DFT results

Compound & Space group & System & experiment & Theory & Remark & Ionization potential (IP) [eV] \\
\hline
(0001)-oriented hexagonal diamond silicon surface & - & 15.9 Å layer with hydrogen surface passivation & - & DFT-PBEsol & - & 4.49 \\
δ-GaSe & P63mc & sheet, 1 layer & GaSe (P-6m2): ionisation energy 5.4 eV (ultraviolet photoemission in ultrahigh vacuum) & HSE06@PBE & - & 6.30 \\
(100)-oriented Al3N2As surface & Imm2 & 9.9 Å thick film & - & PBE+D3(BJ) & - & 5.07 \\
(111)-oriented α-tin surface & Fd-3m & 7.5 Å layer with hydrogen surface passivation & - & revPBE+D3(BJ) & - & 4.63 \\
W2CrMoO12 & Cm & ultrathin sheet, 2L & - & rVV10 & doubtful & 7.42 \\
(110)-oriented zinc blende indium nitride surface & - & 8.9 Å thick film & - & revTPSS & - & 5.17 \\
MoSTe & - & ultrathin sheet & - & WC & doubtful & 5.45 \\
Si2CO2 & I-4m2 & ultrathin sheet, 2L & - & r2SCAN+rVV10 & - & 7.43 \\
AgGaBr4 & C2/m & ultrathin sheet, 2L & - & PBE+D3(BJ) & - & 6.01 \\
LiSbO2 & P4mm & sheet, 3 layers & - & rVV10 & doubtful & 4.55 \\
(010)-oriented M'-yttrium tantalate surface & P2/c & 10.8 Å thick film & - & DFT-PBEsol & - & 7.64 \\
1T-tin diselenide & - & ultrathin sheet, 2L & - & PBE+D3(BJ) & - & 5.93 \\
(11-20)-oriented GaAlPSb surface & R3m & 8.3 Å thick film & - & PBE+D3 & - & 5.02 \\
CaCdAsBr & P-6m2 & (11-20) surface, 4.8 Å film & - & PBE+D3(BJ) & - & 4.84 \\
magnesium oxide (MgO) & - & (110) surface slab, ca. 10 Å thick, outermost magnesium exchanged for zinc & - & HSE06@PBE & - & 7.15 \\
(11-20)-oriented ferroelectric lithium niobate surface & R3c & 5.2 Å thick film & - & DFT-PBE & - & 6.33 \\